| Crystal | Symmetry | System | Method | Result | experimental value |
|---|---|---|---|---|---|
| WTaCN | Cm | uniaxial [010] strain of +4.5% | LDA | calculated band gap 0.00 eV | - |
| PbSnGe2 | Pmn21 | - | PET-OMat-S (machine-learned potential) | volume 31.7 Å³/atom | - |
| hcp cadmium metal | - | -4.5% biaxial strain in (0001), no Poisson relaxation | GGA-PBEsol | lowest optical phonon at the zone centre (negative if imaginary) 44.72 cm⁻¹ | - |
| L12 Cu3Au | - | -0.8% (001) biaxial strain | GGA-PBEsol | density of states within about 0.2 eV of the Fermi level 0.283 states/eV per atom; energy relative to the unstrained cell 0.743 meV/atom; mean in-plane stress, positive in tension -1.261 GPa | - |
| HoB2 | P6/mmm | - | r²SCAN | volume 11.8 Å³/atom | volume = 11.85 Å³/atom (diffraction) |
| stishovite (SiO2) | P42/mnm | - | BLYP | volume 8.3 Å³/atom | volume = 7.77 Å³/atom (300 K, diffraction) |
| HgCuAgI4 | P222 | - | SevenNet-l3i5 (machine-learned potential) | lowest optical phonon at the zone centre (negative if imaginary) 27.12 cm⁻¹ | - |
| AlGa6Sb2As5 | Cm | - | mBJ | mean electron mass 0.07 m_e | - |
| Sn2Ge3Si7 | P3m1 | - | r²SCAN | lattice constant a 3.994 Å; lattice constant c 19.92 Å; density 3.933 g/cm³; mean distance to the nearest neighbour 2.417 Å | - |
| Mo2Ta2Ge3Si5 | Amm2 | cell parameters taken from V2Mo2Ge3Si5 | r²SCAN | density of states within about 0.4 eV of the Fermi level 0.250 states/eV per atom | - |
| GaBP2 | P3m1 | - | SCAN | volume 15.9 Å³/atom | - |
| PbCdTi2 | Pmmm | - | GGA-PBEsol | volume 18.9 Å³/atom | - |